Task: estimate the PBEsol result for AuCu3-type ScPd3.
Answer: average volume per atom 15 Å³/atom
Experimentally, it has a volume of 15.50 Å³/atom (diffraction).

Task: estimate the PBEsol result for HfO2 (P42/nmc).
Answer: lattice constant a 3.552 Å, unit-cell edge length c 5.131 Å, density 10.80 g/cm3, average distance from each atom to its closest neighbor 2.057 Å, min. O–1NN distance 2.057 Å and longest center-to-vertex distance in the O coordination polyhedron 2.057 Å
Experiment gives HfO2 (tetragonal, P42/nmc) a density of 10010 kg/m³.

Q: What does HSE06 give for YBiH2O4 (Pm, #6)?
A: The calculated Eg is 3.8 eV.

Q: What does r2SCAN give for sodium bismuth titanate (C2/m, #12)?
A: The calculated Eg is 3.1 eV.
In the lab, Bi0.5Na0.5TiO3 (rhombohedral perovskite, R3c) shows a band gap of 3.3 eV.